DFT results

Q: What does HSE give for ytterbium trialuminide (No. 221)?
A: The computed bandgap energy is 0.0 eV.
In the lab, it shows a band gap of 0 eV (a metal, no gap).

Q: What does HSE give for the (0001) surface of Ni₃Ta (No. 166) (6.4 Å thick layer)?
A: The computed bandgap energy is 0.0 eV.

Q: What does GGA-PBEsol give for Al₅As₆Ga₃In₄P₆ (No. 1)?
A: The computed bandgap energy is 0.6 eV.

Task: estimate the HSE result for Sr2PdIn2 (C2/m).
Answer: computed bandgap energy 0.0 eV

Q: What does HSE give for CIn₂S (No. 115)?
A: The computed bandgap energy is 1.2 eV.

Task: estimate the LDA result for the (110) surface of Ni₂Si₄Zr₃ (No. 12) (10.8 Å thick layer).
Answer: computed bandgap energy 0.0 eV

Task: estimate the r²SCAN result for the (010) surface of InZn₃ (No. 63) (12.6 Å thick layer).
Answer: computed bandgap energy 0.0 eV

Q: What does vdW-DF-cx give for Ir₄Ni (No. 87)?
A: The computed bandgap energy is 0.0 eV.